First-principles data

crystal  space group  theory  remark  result  observed
green phase CuTm2BaO5  -  RPBE  4f levels left out  calculated least direct gap 0.88 eV  -
BiAgCs2Br6  Fm-3m  revPBE  -  lattice constant a 11.727 Å  a = 11.25 Å (cubic double perovskite, powder X-ray diffraction)